compound; symmetry; system; method; remark; result; experimental value
SrPdP; P213; (001) surface, 9.5 Å film; BLYP; doubtful: it includes the strain energy of another functional's geometry; specific surface energy 0.72 J/m²; -
Ga6AlN7; I-4m2; -; HSEsol; -; "theoretical max. energy gap near EF 3.392 eV; theoretical ε(lowest unoccupied) − ε(highest occupied) 3.392 eV"; -
trigonal GaAl₅; No. 164; neutral aluminum-on-gallium antisite defect (Al_{Ga}), gallium-rich, 24 atoms/cell; optB86b-vdW; doubtful: it includes the strain energy of another functional's geometry; energy of formation -0.10 eV; -
4H-AgI; -; two-dimensional crystal, 4 ML; HSE06+D3; -; "theoretical direct band gap 2.740 eV; hole effective mass mh* harmonically averaged over directions 0.685 m_0"; bulk AgI (wurtzite, P63mc): band gap 2.8 eV (300 K)
rhombohedral ZnIn₄P₄S (112̄0) surface; No. 160; 8.2 Å thin film; WC; doubtful: it includes the strain energy of another functional's geometry; specific surface energy 0.63 J/m²; -
monoclinic Ca₂WO₅ (001) surface; No. 5; 16.1 Å thin film; HSE06; -; specific surface energy 0.64 J/m²; -
Mg2SeTe; Cm; In substituting for Mg (site 4 of 4), 1 in 16; r2SCAN+D3(BJ); -; "theoretical max. energy gap near EF 1.491 eV; theoretical ε(lowest unoccupied) − ε(highest occupied) 0.227 eV"; -
monoclinic SbSeCl; No. 12; two-dimensional crystal, 2 ML; r2SCAN+D3(BJ)-ATM; -; VBM depth below vacuum 6.14 eV; -
hexagonal MgZr₆Bi₂ (101̄0) surface; No. 189; 6.7 Å thin film; HSE06; doubtful: it includes the strain energy of another functional's geometry; specific surface energy 1.50 J/m²; -
FeCo4; -; (0001) film, about 8 Å thick ({111} on the underlying cubic axes), with Ni for the outermost Co; WC; -; net spin moment 1.66 μ_B/atom; -
orthorhombic AgBi₃O₄Br₂ (110) surface; No. 38; 5.9 Å thin film; vdW-DF3-opt1; doubtful: it includes the strain energy of another functional's geometry; specific surface energy 0.71 J/m²; -
Cs2OsO2Cl4; I4/mmm; -; HSE06; -; conduction-band effective mass 5.24 m_0; -
Mn3Sb2; R-3m; (10-11) surface, 13.4 Å film; GGA-PBEsol; doubtful; theoretical bandgap energy 0.00 eV; -
orthorhombic BaAuGa₂ (001) surface; No. 63; 14.4 Å thin film; TASK; -; work function φ 2.67 eV; -
tetragonal HfAgZn (110) surface; No. 107; 10.8 Å thin film; HSE03; -; theoretical bandgap energy 0.00 eV; -
Ru2CoAl3; P4/nmm; (100) surface, 6.2 Å film; r²SCAN; -; "N(E) within ~0.2 eV of EF 0.708 states/eV per atom; spin polarization near the Fermi level -34.16 %; largest local magnetic moment (spin contribution) 1.262 μB"; -
orthorhombic Sn₂ZnO₃; No. 59; -; r²SCAN; doubtful: it includes the strain energy of another functional's geometry; E_f -1.35 eV atom⁻¹; -
CdGeTeO6; P312; (11-20) surface, 10.1 Å film; GGA-PBEsol; -; EA 6.44 eV; -
Ni3Sn2; C2/m; -; GGA-PBEsol; -; N(E) within ~0.4 eV of EF 0.565 states/eV per atom; -
trigonal Hf₆FeGe₂; No. 157; neutral iron-on-germanium antisite defect (Fe_{Ge}), 27-atom supercell, elemental reference states; HSE06; doubtful: it includes the strain energy of another functional's geometry; energy of formation 3.54 eV; -
Na4BaAs2; R-3m; (10-11) surface, 12.8 Å film; HSE06; -; specific surface energy 0.41 J/m²; -
Ca₂Pd₄InSn; -; film, in (101̄0) orientation,, approximately 8 Å thick, with Mg on the outermost Ca sites; GGA-PBEsol; -; N(E) within ~0.2 eV of EF 0.452 states/eV per atom; -
trigonal SrAlSiH (112̄0) surface; No. 156; 12.6 Å thin film; HSE06; -; theoretical bandgap energy 1.14 eV; bulk SrAlSiH (P3m1): optical gap 0.63 eV (at an unstated temperature, by optical absorption)
rhombohedral Ca₂IrRh₃; No. 166; -; r²SCAN; -; N(E) within ~0.4 eV of EF 0.954 states/eV per atom; -
tetragonal MgRu₂Ge₂; No. 127; neutral magnesium-on-ruthenium antisite defect (Mg_{Ru}), 30-atom supercell, elemental reference states; r2SCAN+D3(BJ)-ATM; -; energy of formation 1.15 eV; -
tetragonal RhSn₂; No. 140; substitutional silicon impurity at the rhodium site (Si_{Rh}), 1 out of 8; r²SCAN; doubtful; substitution energy E_sub 2.57 eV; -
trigonal CaAu₂AgZn₂ (101̄0) surface; No. 164; 7.7 Å thin film; GGA-PBEsol; -; specific surface energy 1.23 J/m²; -
hexagonal La₃Rh₂PtSn₃ (101̄0) surface; No. 189; 19.4 Å thin film; HSE06; doubtful: it includes the strain energy of another functional's geometry; specific surface energy 1.10 J/m²; -
rhombohedral KBiSTe; No. 160; neutral tellurium vacancy (V_{Te}), 28-atom supercell; HSE06; -; "theoretical max. energy gap near EF 1.738 eV; theoretical ε(lowest unoccupied) − ε(highest occupied) 1.738 eV"; -
orthorhombic BeHg₃Se₂Te₂; No. 25; neutral beryllium vacancy (V_{Be}), 32-atom supercell; HSE06; -; "theoretical max. energy gap near EF 0.348 eV; theoretical ε(lowest unoccupied) − ε(highest occupied) 0.000 eV"; -
monoclinic Y₄SbAsSe₂; No. 10; -; r²SCAN; -; "a-axis lattice constant 7.194 Å; b 4.169 Å; unit cell dimension c 7.259 Å"; -
tetragonal Au₂In₃Sb; No. 115; -; SCAN+rVV10; -; N(E) within ~0.4 eV of EF 0.322 states/eV per atom; -